- TiNb2Ru3 (P-3m1, #164), (10-10)-oriented surface, 11.4 Å slab: DFT (r2SCAN) average distance from each atom to its closest neighbor 2.580 Å, separation of the film's two opposite outermost atomic planes 10.05 Å, minimum interatomic distance 2.434 Å
- Sn3S3Se2Te (P1, #1), Sb_Te, on 1 of 4 sublattice sites: r2SCAN+D3(BJ) computed max. energy gap near EF 0.316 eV, computed HOMO-LUMO energy gap ΔEHL 0.000 eV
- Ta2CrFeRu2 (C2/m, #12): SevenNet-l3i5 (machine-learned potential) (remark: doubtful: the cell and its end members may not have kept one structure) mixing energy relative to Ta2CrFe3 and Ta2CrRu3 in the R-3m structure 2.973 meV/atom
- CaNiGa2 (Cmcm), (001) surface, 13.8 Å film: r2SCAN+rVV10 vacuum work function 4.22 eV
- Pd2Cu3Ga8 (Cmmm, #65), Si_Ga (next to 4 Cu, 4 Ga and 2 Pd), on 1 of 16 sublattice sites: PET-OMat-S (machine-learned potential) substitutional energy 0.33 eV
- SrY2O4 (Fd-3m, #227), Ca_Y, on 1 of 8 sublattice sites: DFT (LDA) (remark: doubtful: it includes the strain energy of another functional's geometry) substitutional energy 4.05 eV
- NbSn2 (I4/mcm, #140): DFT-PBEsol atomic volume 21.9 Å³ per atom [expt.: NbSn2 (Fddd): volume = 22.19 Å³/atom (diffraction)]
- ZrCu2Ga (Fm-3m, #225), (110)-oriented surface, 8.7 Å slab: HISS density of states N(E) averaged over approximately EF ± 0.2 eV 0.279 states/eV per atom
- In3PAs2 (P-3m1, #164), (10-10)-oriented surface, 3.4 Å slab: HISS (remark: doubtful: it includes the strain energy of another functional's geometry) γ_surf 0.48 J m-2
- Li2TlI3 (P-4m2, #115): DD-r2SCANH computed max. energy gap near EF 4.723 eV, computed HOMO-LUMO energy gap ΔEHL 4.723 eV
- Ca2Ta2Ni11Pd (I4/mmm, #139): N12 atomic volume 13.1 Å³ per atom
- Hf5C3Si2 (C2/m, #12), V_C^{0} (site 2 of 2), 30 atoms/cell: DFT (r2SCAN) average outward breathing displacement of the defect's nearest neighbours 0.107 Å, largest displacement magnitude among host-lattice atoms 0.276 Å
- NbAu2 (I4/mmm, #139): DFT (LDA) density of states N(E) averaged over approximately EF ± 0.4 eV 0.697 states/eV per atom
- TiNi2Si2 (P4/nmm, #129), (100)-oriented surface, 3.6 Å slab: DFT (r2SCAN) density of states N(E) averaged over approximately EF ± 0.2 eV 0.745 states/eV per atom
- MnFe2Co2Ni7 (P-4m2, #115): DFT-PBEsol density of states N(E) averaged over approximately EF ± 0.4 eV 0.941 states/eV per atom, near-EF spin polarization -17.97 %, maximum spin magnetic moment on a single atom 2.974 Bohr magnetons
- ZrTi2O6 (C2): DFT-PBEsol unit-cell edge length a 10.33 Å, b lattice parameter 5.714 Å, unit cell dimension c 6.390 Å
- SnSiGe2 (C222, #21), V_Sn^{0} (site 2 of 2), 24-atom simulation cell, with respect to the elemental phases: DFT (r2SCAN) E_f 2.74 eV
- TaNbCN (P63mc), neutral Nb-on-Ta antisite, 32-atom cell, from the pure elements: DFT-PBEsol E_f 0.00 eV
- Ba2GaSn6 (Fm-3m, #225): optB88-vdW (remark: doubtful: it includes the strain energy of another functional's geometry) formation enthalpy -0.32 eV/atom
- In3Ga4AlSb8 (Pm, #6), In_Ga^{0} (site 4 of 4), 32-atom simulation cell, with respect to the elemental phases: DFT-PBEsol E_f 0.13 eV
- β-Nb2C (P-31m): DFT (r2SCAN) density of states N(E) averaged over approximately EF ± 0.4 eV 0.438 states/eV per atom
- Mn5Rh (P-62m): SevenNet-0 (machine-learned potential) compression modulus 309 GPa
- Ba2CuGe2O7 (P-421m), F substituting for O (next to 2 Ge), 1 in 28: HISS net spin magnetic moment per cell 3 Bohr magnetons
- WReS2Se2 (Cm, #8): r2SCAN+D3(BJ) mean interlayer distance 6.390 Å
- Fe6CoPt (I4/mmm), Au substituting for Pt, 1 in 4: DFT (r2SCAN) density of states N(E) averaged over approximately EF ± 0.4 eV 0.493 states/eV per atom, near-EF spin polarization -47.38 %, net spin magnetic moment per cell 77.15 Bohr magnetons, maximum spin magnetic moment on a single atom 3.035 Bohr magnetons
- NiAuSnSb (P3m1), (11-20) surface, 10.3 Å film: DFT (r2SCAN) average distance from each atom to its closest neighbor 2.575 Å, separation of the film's two opposite outermost atomic planes 8.346 Å, minimum interatomic distance 2.482 Å
- In6GaP4As3 (Cm), neutral As-on-In antisite (site 5 of 6), 42-atom cell, from the pure elements: hybrid DFT (HSE06) (remark: doubtful: it includes the strain energy of another functional's geometry) E_f 2.16 eV
- ZrPdNiSn (F-43m): DFT (r2SCAN) density of states N(E) averaged over approximately EF ± 0.2 eV 0.481 states/eV per atom, average electron speed at the Fermi level 4.365 10⁵ m/s
- In2Al4Te5Se (Cm, #8): mBJ computed band gap Eg 2.10 eV
- Ga2AlPSb2 (P1, #1), Al_Ga^{0} (site 3 of 4), 36 atoms/cell: M06-SX computed max. energy gap near EF 0.997 eV, computed HOMO-LUMO energy gap ΔEHL 0.997 eV
- Sr2ScO3F (P4/nmm, #129), (100)-oriented surface, 10.1 Å slab: r2SCAN+D3(BJ)-ATM (remark: doubtful: it includes the strain energy of another functional's geometry) γ_surf 1.00 J m-2
- Ca2CoC2N2 (Ibam): r2SCAN+rVV10 density of states N(E) averaged over approximately EF ± 0.4 eV 0.278 states/eV per atom